Formula  Space group  Case  Method  Remark  Result
B4FeTh  Pbam  -  r2SCAN  -  largest atomic magnetic moment 2.18 μB; spontaneous magnetization 0.36 T; absolute value of the spin polarization at EF 57 %; magnetic energy difference ΔE = E_other − EFM (lowest-energy other order) 24 meV per magnetic atom
NbSb  P63/mmc  -  r2SCAN  -  volume per atom 21 Å^3/atom
Mg2Ge3O8  P4332  -  r2SCAN  -  E_form -2.2 eV per atom
Ag24Al6F48GdIn  P-1  -  r²SCANh  the magnetic order is undecided  magnetic moment 0.1 μB/atom
Cu22Yb6Zn  Fm-3m  pH: 7  a Pourbaix diagram (r²SCAN, with tabulated energies of ions and oxides)  -  Pourbaix decomposition energy at pH 7 and 0 V 1.06 eV per atom; atomic fraction lost to dissolution or gas evolution at pH 7 and 0 V (excluding O and H) 24 %; Pilling–Bedworth ratio for the O-containing solids formed at pH 7 and 0 V 0.0
Zr2RuPd2  I4/mmm  -  r2SCAN  -  volume per atom 17 Å^3/atom
Nb10O23  C2/m  (101) face  r2SCAN  -  specific surface energy 0.9 J m-2
CsSe5Ta20Te3  Cm  -  r²SCAN+rVV10  -  magnetic moment 0.0 μB/atom
Ir2HfIn  Fm-3m  (331) surface  PBEsol  -  electron work function 4.0 eV
Hf4Nb8TlSi12Sb8Te4  I4/mmm  -  r²SCAN+rVV10  -  E_form -0.6 eV per atom
Ni9Cu3Zn4N4  Pm-3m  (111) surface, no spin  r2SCAN  -  specific surface energy 1.6 J m-2
Al2BaSb2  P63/mmc  -  r²SCAN+rVV10  -  shear modulus G 29 GPa; E 72 GPa